MACE-MPA-0 (machine-learned potential) predicts that a (100) slab of cubic germanium telluride (Fm-3m, no. 225) (18.0 Å thick film) (remark: doubtful: the cells may differ in a second way, such as a distortion that only some of them made, so their differences needn't come from the stated change) has a surface energy σ of 0.1 J/m². PBE predicts that a Pb_In center in AlGa2InO6 (R3, no. 146) (1 out of 4) has a calculated widest band gap in the vicinity of the Fermi level of 1.289 eV and a calculated gap between the highest occupied and lowest unoccupied levels of 0.000 eV. PBE gives Mg2Ir5NiB2 (P4/mbm) a calculated band gap Eg of 0.0 eV. PBE gives AgTe3 (Im-3m, no. 229) an a-axis lattice constant of 6.142 Å, a ρ of 7.033 g/cm^3, an average nearest-neighbor distance ⟨dNN⟩ of 3.071 Å and a mean interatomic distance between tellurium and its 6 nearest neighbouring atoms of 3.071 Å. PBEsol gives a (010) slab of NbW (Cmmm, no. 65) (6.8 Å thick film) a work function of 4.8 eV. r2SCAN+D3(BJ)-ATM gives trigonal tellurium (P3_121, no. 152) a V/N of 35 Å^3/atom. Experiment gives Te (P3121) a volume of 33.94 Å³/atom (diffraction). RPBE predicts that a sheet of PbS has an ionisation energy of 3.9 eV. LDA gives the (0001) surface of rhombohedral Sb (R-3m) (11.0 Å film) a work function of 4.6 eV. Experimentally, Sb (R-3m) has a work function of 4.55 eV (polycrystal, preferred literature value). PBEsol gives an In_Mn center in a sheet of Cl4MnNi (25% In doping) a net spin magnetization integrated over the cell of 22 μ_B and a maximum site-projected spin moment of 4.279 μ_B. MACE-MPA-0 (machine-learned potential) gives Bi substituting for Ge in SnGe2SiO8 (C2) (1 in 4) a substitution energy E_sub of 3.0 eV. PBEsol predicts that a Ge_Al center in WZ aluminum arsenide (5.56% Ge doping) (remark: doubtful) has a net spin magnetization integrated over the cell of 0.197 μ_B and a maximum site-projected spin moment of 0.016 μ_B. PET-OMat-S (machine-learned potential) gives a Ta_Sn center in Ge2O6Sn (C2, no. 5) (1 out of 4) a substitution energy E_sub of -4.3 eV. PBEsol predicts that a (100) slab of Cd2Hg3Se2Te3 (Imm2, no. 44) (6.8 Å thick film) has an ionisation energy of 5.0 eV. PBE+D3(BJ) predicts that I8Pb3Sn (P-3m1, no. 164) has a total (electronic + ionic) dielectric constant of 18. PBE predicts that a (010) slab of NbO5Ta (P2_1/m, no. 11) (9.6 Å thick film) (remark: doubtful: it includes the strain energy of another functional's geometry) has a surface energy σ of 0.7 J/m². PBEsol gives a V_Cd^0 center (site 1 of 5) in Cd5HgS6 (Cm, no. 8) (simulation box of 24 atoms) an average outward relaxation of the first-neighbor shell around the defect of -0.105 Å and a displacement d_max of the most displaced host atom of 0.130 Å. LDA gives a B_Si center (site 6 of 7) in Ge3Si7 (Cm, no. 8) (1 out of 21) an a-axis lattice constant of 12.66 Å, a b of 3.817 Å, a lattice constant c of 9.346 Å, an average distance from the dopant site to its 4 nearest neighbors of 2.046 Å and an atomic volume change ΔΩ/Ω0 of -3.171 %. r2SCAN predicts that a V_O^0 center in sinoite (disilicon dinitride oxide) (vs. pure elements, 40 atoms/cell) has an E_form of 5.9 eV. PBEsol gives Ga2N2Sc3Ta3 (Amm2, no. 38) a density of states N(E) averaged over approximately EF ± 0.4 eV of 0.491 states/eV per atom. PBE+SOC gives a 2D sheet of titanium ditelluride (R3m, no. 160) (2-layer stack) (remark: doubtful) a work function of 5.2 eV. Experimentally, TiTe2 (1T-CdI2 type, P-3m1) has a work function of 5.5 eV ((001) face, very-low-energy electron diffraction). PBEsol predicts that a neutral O vacancy (site 4 of 6) in SnSiO4 (P2) (36-atom cell, from the pure elements) has an E_form of 2.3 eV. MACE-MPA-0 (machine-learned potential) gives AsGaNi2 (Pmc2_1, no. 26) a lowest optical phonon frequency at Γ (imaginary shown as negative) of 83.07 cm-1. PW91 predicts that the (11-20) surface of CdHgSe2 (P3m1) (8.7 Å film) has an electron affinity (EA) of 4.2 eV. PBEsol gives a (0001) slab of CrRe2 (P-3m1, no. 164) (19.7 Å thick film) (remark: doubtful) a density of states N(E) averaged over approximately EF ± 0.2 eV of 1.087 states/eV per atom.